Simulation summary

| Crystal | Space group | System | Method | Remark | Result | observed |
|---|---|---|---|---|---|---|
| Ga3Al3AsSb5 | P3m1 | - | DFT-LDA | - | formation energy -0.14 eV atom⁻¹ | - |
| Ba3MgNb2O9 | P-3m1 | - | r²SCAN | without LO-TO splitting | highest optical phonon frequency at Γ 786 1/cm | highest zone-centre phonon = 789 cm⁻¹ (Raman spectroscopy) |
| VZr2N3 | I4/mmm | - | MACE-MPA-0 (machine-learned potential) | - | bulk elastic modulus 238 GPa | - |
| HfZrGe2O8 | P2 | - | GGA-PBE | - | mean atomic volume 12.6 A^3/atom | - |
| AuCuSn2 | C2/m | -2% strain applied along the [001] axis | GGA-PBE | - | longest Au–neighbour distance in the first coordination sphere 2.869 Å; mean ε_trans 0.539 % | - |
| SnGeSe2 | Pmc2_1 | (001)-plane biaxial strain: +0.75% | DFT-LDA | - | electron band mass 0.25 m₀ | - |
| titanium orthosilicate | Pmn2_1 | - | SCAN | - | electron band mass 1.24 m₀ | - |
| Cs2BiVO4 | C2 | - | r²SCAN | doubtful | electron band mass 2.18 m₀ | - |